{"formula": "C-type gadolinium oxide", "xc": "AM05", "calculated least direct gap [eV]": 3.19, "experimental value": "Gd2O3 (C2/m): optical gap = 5.1 eV (roughly, at an unstated temperature, by electron energy-loss spectroscopy, on a thinned polycrystal)"}
{"formula": "monoclinic AsK3Se11Ta2", "sg": "Cc", "case": "geometry from r2SCAN plus rVV10 nonlocal correlation", "xc": "r2SCAN0", "calculated least direct gap [eV]": 2.84}
{"formula": "alpha-aluminum hydride", "xc": "B3LYP", "calculated least direct gap [eV]": 3.41, "experimental value": "optical gap = 3.72 eV (powder, UV-vis diffuse reflectance absorption edge)"}
{"formula": "monoclinic FeGe3K2Se8", "sg": "P21", "case": "geometry from r2SCAN plus rVV10 nonlocal correlation", "xc": "PBE0", "calculated least direct gap [eV]": 2.96, "experimental value": "band gap = 1.95 eV (monoclinic)"}